Q: What does DFT-PBEsol give for Li2CuSb in Fm-3m?
A: The unit-cell parameter a is 6.250 Å, the theoretical density is 5.419 g cm⁻³ and the avg. NN distance r_NN is 2.706 Å.

Task: estimate the vdW-DF2 result for ordered Mg0.4Zn0.6O in R3m (at 8 GPa).
Answer: mean atomic volume 12.1 Å³ per atom

Task: estimate the DFT (LDA) result for LiMgF2 in P4/mmm (at 10 GPa).
Answer: N(E) within ~0.2 eV of E_F 0.203 states/eV per atom and avg. Fermi velocity v_F 4.630 10⁵ m/s

Task: estimate the PET-OMAD-S (machine-learned potential) result for LiBe2SnGe in P4/nmm.
Answer: modulus of rigidity (Hill average) 21.88 GPa, polycrystalline Young's modulus (Hill) 58.89 GPa, elastic stiffness coefficient c11 85.94 GPa, elastic stiffness coefficient c12 58.70 GPa, elastic stiffness coefficient c13 33.15 GPa and elastic stiffness coefficient c33 157.5 GPa

Q: What does DFT-PBEsol give for V2Te3 in R-3 (+2% (0001) biaxial strain, out-of-plane dimension fixed)?
A: The calculated bandgap is 0.00 eV.

Q: What does LDA (VWN) give for Ge2BiGaTe5 in P3m1?
A: The calculated bandgap is 0.00 eV.

Task: estimate the DFT-PBEsol result for cubic ZnS (+2% (001) biaxial strain, out-of-plane dimension fixed).
Answer: strain energy E_s 7.305 meV/atom and mean in-plane stress (negative in compression) 3.163 GPa

Task: estimate the DFT-PBEsol result for InAlO3 in R32 ([1-100] axis strained uniaxially by +0.75%).
Answer: mean atomic volume 10.6 Å³ per atom

Q: What does DFT-PBEsol give for CoIn3 in P42/mnm?
A: The N(E) within ~0.4 eV of E_F is 0.430 states/eV per atom.

Task: estimate the DFT-PBEsol result for ordered Sn0.5Si0.5O2 in P21 (-1.5% equibiaxial strain in (010)).
Answer: calculated minimum vertical band gap 2.576 eV

Task: estimate the DFT-r2SCAN result for Ag3Cu3Sn2 in Pmm2 (+1% equibiaxial strain in (001)) (remark: doubtful).
Answer: strain energy E_s 0.881 meV/atom

Task: estimate the rev-vdW-DF2 result for NbW3S8 in Imm2 (-2% equibiaxial strain in (010)).
Answer: calculated bandgap 0.00 eV

Task: estimate the rev-vdW-DF2 result for ordered AlTe0.5Se0.5 in P3m1.
Answer: mean atomic volume 28.1 Å³ per atom

Q: What does rVV10 give for FeC2N2S2 in P-1?
A: The mean atomic volume is 15.6 Å³ per atom.
In the lab, FeC2N2S2 (C2/m) shows a volume of 16.92 Å³/atom (10 K, diffraction).

Task: estimate the DFT (LDA) result for Ge2SiN4 in Pm (remark: doubtful).
Answer: directionally averaged hole effective mass (harmonic mean) 1.625 m0

Task: estimate the DFT-PBE result for Si2CGe in R3m (+0.5% biaxial strain in the (0001) plane) (remark: doubtful).
Answer: strain energy E_s 0.224 meV/atom